Cu6CrO8 (Fm-3m) | r2SCAN+U | energy of formation -0.95 eV per atom
wolframite-type InVO4 (P2/c) | DFT (r2SCAN) | energy of formation -2.22 eV per atom
MgSiO3 (Pbcn) | DFT (r2SCAN) | energy of formation -3.06 eV per atom [experiment: formation enthalpy -3086.2 kJ/mol for Mg2Si2O6 (protoenstatite, 298 K)]
Mg4Te3S (Pmm2) | DFT (r2SCAN) | energy of formation -1.18 eV per atom
spinel CoMn2O4 | r2SCAN+U | energy of formation -1.84 eV per atom
Ba4P2O (I4/mmm) | DFT (r2SCAN) | energy of formation -1.68 eV per atom
CaTi2SnO6 (P21/m), ISPIN = 1 | DFT (r2SCAN) | energy of formation -2.90 eV per atom
GdNi4Si (Cmmm) | DFT (r2SCAN) | energy of formation -0.56 eV per atom
Mo2TeS3 (P3m1) | r2SCAN+rVV10 | energy of formation -0.77 eV per atom
Mg3(BO3)(OH)2F (Pm) | DFT (r2SCAN) | energy of formation -2.59 eV per atom
BaSn (Cmcm) | DFT (r2SCAN) | energy of formation -0.85 eV per atom
Sc4TaN5 (Immm) | DFT (r2SCAN) | energy of formation -2.03 eV per atom
GdCd3 (P63/mmc) | DFT (r2SCAN) | energy of formation -0.30 eV per atom
Ca2MnIr3 (R-3m) | DFT (r2SCAN) | energy of formation -0.50 eV per atom
ScCo (Pm-3m) | DFT (r2SCAN) | energy of formation -0.29 eV per atom
pseudobrookite-type MgTi2O5 | hybrid DFT (HSE06) | energy of formation -3.15 eV per atom [experiment: formation enthalpy -2509.3 kJ/mol (298 K, solution calorimetry)]
Be2SnGeP4 (I-4) | DFT (r2SCAN) | energy of formation -0.31 eV per atom
MoIrSi (Pnma) | DFT (r2SCAN) | energy of formation -0.57 eV per atom
SrPt4Ge2 (P42/mnm) | DFT (r2SCAN) | energy of formation -0.70 eV per atom
Tl2Cr3Te6 (C2/m) | r2SCAN+rVV10 | energy of formation -0.41 eV per atom
anti-rutile Ti2N | DFT (r2SCAN) | energy of formation -1.46 eV per atom [experiment: formation enthalpy -1.373 eV/atom (handbook value quoted as experimental)]
TaMnCo4 (F-43m) | DFT (r2SCAN) | energy of formation -0.15 eV per atom
delafossite CuFeO2 | r2SCAN+U | energy of formation -1.27 eV per atom [experiment: formation enthalpy -127.3 kcal/mol (single crystal, 298 K)]
Sm3CoGa2 (Pnma) | DFT (r2SCAN) | energy of formation -0.47 eV per atom